| Crystal | Space group | Case | Theory | Remark | Result | measured |
|---|---|---|---|---|---|---|
| Mg2SnTe4 | I-42m | - | optPBE-vdW | - | mean atomic volume 37.1 A^3/atom | - |
| Sn2CdZnSe4 | I-42m, No. 121 | - | HSE06 | - | calculated smallest valence-to-conduction band gap at the same k-point 0.940 eV | - |
| La4AsPTe2 | Pmm2, No. 25 | -2% equibiaxial strain in (001) | optB86b-vdW | - | density of states within about 0.2 eV of the Fermi energy 0.365 states/eV per atom | - |
| C6H10Cl4N4Pt | P-1, No. 2 | external pressure of 0.5 GPa | HSE06+D3 | - | mean atomic volume 12.3 A^3/atom | C6H10Cl4N4Pt (P-1) at ambient pressure: volume = 12.77 Å³/atom (293 K, diffraction) |
| CuPbF6 | R-3, No. 148 | - | r2SCAN | - | cell length a 5.189 Å; cell length c 14.28 Å; mass density 5.757 g/cc; average nearest-neighbour interatomic distance 1.985 Å | - |
| PbGeBr4 | P2/m, No. 10 | - | r2SCAN+rVV10 | - | smallest separation between any lead atom and another atom 3.023 Å | - |
| Sc3BiN | Pm-3m, No. 221 | in the unit cell of Sc3InN | PBEsol | - | bulk modulus 119 GPa | - |
| RbMg2Zn2As3 | P-4m2, No. 115 | - | HSE06 | doubtful: it includes the strain energy of another functional's geometry | E_f -0.59 eV/atom | - |
| Fe2Ni9Pb | P4/mmm, No. 123 | - | rVV10 | - | E_f 0.03 eV/atom | - |
| ScIr2Ga4 | R-3m, No. 166 | - | HSE06 | - | calculated VBM–CBM gap 0.00 eV | - |
| Na4BaAs2 | R-3m | - | r2SCAN+rVV10 | doubtful: it includes the strain energy of another functional's geometry | E_f -0.76 eV/atom | - |
| AgZnTe2 | Amm2, No. 38 | - | HSE06 | - | calculated VBM–CBM gap 0.00 eV | - |
| beta-acetonitrile (MeCN) | - | external pressure of 4 GPa | HSE06+D3 | - | mean atomic volume 8.1 A^3/atom | C2H3N (Cmc21) at ambient pressure: volume = 10.74 Å³/atom (206 K, diffraction) |
| BeGa2SiN4 | I-42m | - | HSE06 | - | calculated smallest valence-to-conduction band gap at the same k-point 4.941 eV; G_H 140.4 GPa; Hill Young's modulus E_H 346.1 GPa; elastic constant C11 329.2 GPa; elastic constant C12 148.8 GPa; elastic constant C13 159.6 GPa | - |
| Hf2CAs | P63/mmc, No. 194 | in the unit cell of Hf2CSb | PBEsol | - | elastic constant C33 149.1 GPa; elastic constant C44 78.63 GPa; polycrystalline Poisson's ratio ν (Hill average) 0.276; longitudinal sound velocity v_l (polycrystalline) 4.095 km s⁻¹; transverse acoustic velocity v_T in polycrystalline form 2.277 km s⁻¹; θ_D from elastic constants 294.1 K | - |
| ReSnTeS2Se | Cm | -1.5% biaxial strain in the (010) plane | HISS | - | calculated VBM–CBM gap 0.00 eV | - |
| BaRh2B2 | I4/mmm | - | MS-PBEl | - | mean atomic volume 17.5 A^3/atom | volume = 17.24 Å³/atom (diffraction) |
| La2Sb4O8BrCl | I4/mmm, No. 139 | - | MACE-MPA-0 (machine-learned potential) | - | E_f -2.10 eV/atom | - |
| Al4N3Sb | P-4m2, No. 115 | - | BEEF-vdW | - | mean atomic volume 14.7 A^3/atom | - |
| Ti3Co2Si3 | Cmcm, No. 63 | -2.4% strain applied along the [010] axis | PBEsol | - | density of states within about 0.4 eV of the Fermi energy 0.800 states/eV per atom; total energy per atom referenced to zero strain 5.365 meV per atom; stress along the uniaxial loading direction (positive for tension) -5.034 GPa | - |
| Nb5WCo4 | P4/mmm | - | optB86b-vdW | - | calculated VBM–CBM gap 0.00 eV | - |
| infinite-layer GdNiO2 | - | - | HISS | - | density of states within about 0.2 eV of the Fermi energy 0.055 states/eV per atom; spin polarisation of the electronic states near the Fermi level 84.91 %; G_H 71.93 GPa; Hill Young's modulus E_H 189.5 GPa; elastic constant C11 375.4 GPa; elastic constant C12 166.6 GPa | - |
| TaW3Ni2 | Cmmm, No. 65 | - | PBEsol | - | θ_D from elastic constants 340.3 K | - |
| CdSbO2F | P21/m, No. 11 | +1% strain applied along the [010] axis | HSE06+D3 | - | distance from O to its farthest first-shell neighbor 2.140 Å; strain averaged over the two transverse directions -0.528 % | - |
| Ba2GeTe3 | P-3m1, No. 164 | - | PBEsol | - | hole conductivity effective mass (directional harmonic mean) 1.018 m_0; G_H 20.39 GPa; Hill Young's modulus E_H 51.81 GPa; elastic constant C11 61.45 GPa; elastic constant C12 17.07 GPa | - |
| Al2Se3S2 | Cm | -2% uniaxial strain along [010] | PBEsol | - | hole conductivity effective mass (directional harmonic mean) 2.078 m_0; total energy per atom referenced to zero strain 3.044 meV per atom; stress along the uniaxial loading direction (positive for tension) -2.072 GPa | - |
| HoInSe2 | R-3m, No. 166 | - | AM05+U | - | density of states within about 0.2 eV of the Fermi energy 1.289 states/eV per atom; average band velocity magnitude at E_F 1.573 10⁵ m/s; spin polarisation of the electronic states near the Fermi level -71.44 %; maximum local spin moment 3.471 μB | - |
| FeGa6Ge2 | P-62m, No. 189 | - | r2SCAN | without LO-TO splitting | highest Γ-point phonon frequency 260 cm⁻¹ | - |
| LaBiCu2O4 | P-3m1, No. 164 | - | r2SCAN | - | electron effective mass m* 0.89 m_0 | - |
| AgLiWO4 | C2, No. 5 | I-4 ordering | LDA | - | calculated VBM–CBM gap 2.56 eV | - |
| MgLu2B6 | P63/mmc, No. 194 | - | r2SCAN+SOC | - | density of states within about 0.4 eV of the Fermi energy 0.242 states/eV per atom | - |
| La4ZnCd2HgSi4 | C2, No. 5 | external pressure of 6 GPa | r2SCAN-L | - | calculated VBM–CBM gap 0.00 eV | - |